We ran HSE06 hybrid DFT on a P dopant on an O site in a sheet of OsTlOCl4 (1/4 substitution) and found that its vacuum work function is 6.6 eV. We ran r2SCAN meta-GGA on Cs2SnCl2I2 (space group I4/mmm) and found that its volume is 43 Å³ per atom. We ran HSE06 hybrid DFT on Mg2HgZn3Te6 (space group P3m1, No. 156) and found that its a-axis lattice constant is 4.467 Å and its c is 21.95 Å. When SrSbO3 (space group R3, No. 146) is calculated with DFT (PBEsol), the low-frequency dielectric constant is 48. When an O dopant on a N site (site 2 of 8) in ordered In0.125Al0.875N (space group Pm, No. 6) (1/16 substitution) is calculated with HSE06 hybrid DFT, the calculated largest energy gap near the Fermi level is 3.144 eV and the calculated energy of the lowest unoccupied state relative to the highest occupied state is 0.000 eV. When a Zn dopant on a Ni site in Ir2CoNi (space group I4/mmm, No. 139) (1/8 substitution) is calculated with r2SCAN meta-GGA, the a-axis lattice constant is 3.796 Å, the c is 7.127 Å, the mean dopant–neighbour distance over the 12 closest atoms is 2.661 Å and the volume change per atom is 0.607 %. When Al2PAs (space group R-3m) is calculated with SCAN+rVV10 (remark: doubtful: it includes the strain energy of another functional's geometry), the ΔE_f is -0.3 eV per atom. We ran r2SCAN meta-GGA on Ag3Hg2In3Se8 (space group P-4, No. 81) and found that its volume is 28 Å³ per atom. We ran DFT (PBEsol) on In2Ga4PSb5 (space group P3m1, No. 156) and found that its a-axis lattice constant is 4.328 Å and its c is 21.50 Å. When the neutral Zr vacancy in ordered Hf0.75Zr0.25O2 (space group Pm, No. 6) (48-site supercell) is calculated with HSE06 hybrid DFT, the calculated largest energy gap near the Fermi level is 2.624 eV, the calculated energy of the lowest unoccupied state relative to the highest occupied state is 0.176 eV, the net spin magnetic moment per cell is 4 μ_B and the maximum local spin moment is 0.889 μ_B. We ran vdW-DF-cx on the neutral Li vacancy in Na2Li2HfO4 (space group C2/m, No. 12) (27-site supercell) and found that its calculated largest energy gap near the Fermi level is 3.496 eV and its calculated energy of the lowest unoccupied state relative to the highest occupied state is 0.000 eV. We ran GW (G0W0@r2SCAN) on Se substituting for S (site 4 of 6) in TlSbP2S6 (space group P21) (1 in 24) and found that its calculated largest energy gap near the Fermi level is 3.053 eV and its calculated energy of the lowest unoccupied state relative to the highest occupied state is 3.053 eV. When undoped TlSbP2S6 (P21) is measured, the band gap is 2.34 eV (powder, diffuse reflectance). When a (010) slab of MgCdZn3Te5 (thickness ≈ 9 Å, indices referred to the ordered cell, Se substituted for the outermost Te) is calculated with DFT (PBEsol), the calculated band gap is 1.6 eV. We ran DFT (PBEsol) on MgPb2SSe2 (space group Imm2) and found that its calculated minimum direct band gap is 1.041 eV. We ran BEEF-vdW on the (110) MoMn2Ga surface (space group Fm-3m, No. 225) (4.1 Å slab) (remark: doubtful: it includes the strain energy of another functional's geometry) and found that its surface formation energy is 1.7 J/m². When Co3AgPd2Sb6 (space group R-3, No. 148) is calculated with HSE12, the volume is 19 Å³ per atom. When the (100) NaLi2AgI4 surface (space group I-42m, No. 121) (6.6 Å slab) is calculated with DFT-LDA, the ionization energy is 5.7 eV. We ran DFT (PBEsol) on a (11-20) slab of Hf2InC (hafnium indium carbide) (space group R3m, No. 160) (6.6 Å slab) and found that its calculated band gap is 0.0 eV. Experiment gives bulk Hf2InC (211 MAX phase, P63/mmc) a band gap of 0 eV (a metal, no gap). When the neutral Se vacancy (site 1 of 4) in NbWMo2Se8 (space group Imm2, No. 44) (24-site supercell) is calculated with HSE06 hybrid DFT (remark: doubtful: the average over energy may be far from the value at the Fermi level itself, and can even change the other way), the density of electronic states g(E) within roughly 0.4 eV on either side of the Fermi level is 0.076 states/eV per atom. We ran SevenNet-0 (machine-learned potential) on LuY2Fe6Co3 (space group R-3m, No. 166) and found that its θ_D from elastic constants is 282.0 K. We ran MACE-MPA-0 (machine-learned potential) on a Mg dopant on an In site (site 2 of 2) in ordered In0.8Al0.2Sb (space group F222, No. 22) (1/12 substitution) and found that its substitution energy is -0.2 eV. When ZrSn3S8 (space group P2/m, No. 10) is calculated with rev-vdW-DF2, the hole effective mass (harmonic mean over directions) is 0.467 m0. We ran r2SCAN+rVV10 on a neutral O interstitial in Hf10In3Sb3 (space group P-62m) (32-atom cell, from the pure elements) and found that its E_f is -5.4 eV. We ran r2SCAN meta-GGA on Co4Pt3 (space group I4/mmm, No. 139) and found that its density of electronic states g(E) within roughly 0.2 eV on either side of the Fermi level is 0.788 states/eV per atom, its spin polarisation near the Fermi level is -61.43 % and its maximum local spin moment is 2.076 μ_B. When TiIr3 (space group P63/mmc, No. 194) is calculated with AM05, the density of electronic states g(E) within roughly 0.4 eV on either side of the Fermi level is 0.859 states/eV per atom. We ran HSEsol on TaMoWAl (space group I4/mmm) and found that its density of electronic states g(E) within roughly 0.4 eV on either side of the Fermi level is 0.624 states/eV per atom, its Hill shear modulus is 68.69 GPa, its VRH-averaged elastic modulus E is 186.3 GPa, its largest normal-mode wavenumber at the simulation cell's Brillouin-zone center is 331.9 cm⁻¹, its VRH Poisson's ratio is 0.356 and its longitudinal sound velocity v_l (polycrystalline) is 4.905 km/s. We ran MACE-MPA-0 (machine-learned potential) on the (101) ScCr2Ga4 surface (space group I4/mmm, No. 139) (7.8 Å slab) and found that its surface formation energy is 1.2 J/m². When the (010) La3Pt2Ge4 surface (space group C2/m, No. 12) (8.7 Å slab) is calculated with r2SCAN+D3(BJ)-ATM, the calculated band gap is 0.0 eV. When the (11-20) surface of BaPdZn2 (space group R3m) (6.6 Å film) is calculated with HSE12s (remark: doubtful: it includes the strain energy of another functional's geometry), the surface formation energy is 0.7 J/m². When a Bi dopant on a Sn site in GeSiCSn (space group Pmc21, No. 26) (1/8 substitution) is calculated with r2SCAN meta-GGA, the density of electronic states g(E) within roughly 0.4 eV on either side of the Fermi level is 0.113 states/eV per atom. We ran HSE06 hybrid DFT on the neutral Ga vacancy (site 3 of 4) in Ga7As2Sb5 (space group I-4m2, No. 119) (relative to the pure elements, supercell of 28 atoms) (remark: doubtful: it includes the strain energy of another functional's geometry) and found that its E_f is 3.3 eV. We ran HSE06 hybrid DFT on the (110) Ti4TaRu surface (space group C2/m, No. 12) (11.6 Å slab) (remark: doubtful: it includes the strain energy of another functional's geometry) and found that its surface formation energy is 2.3 J/m².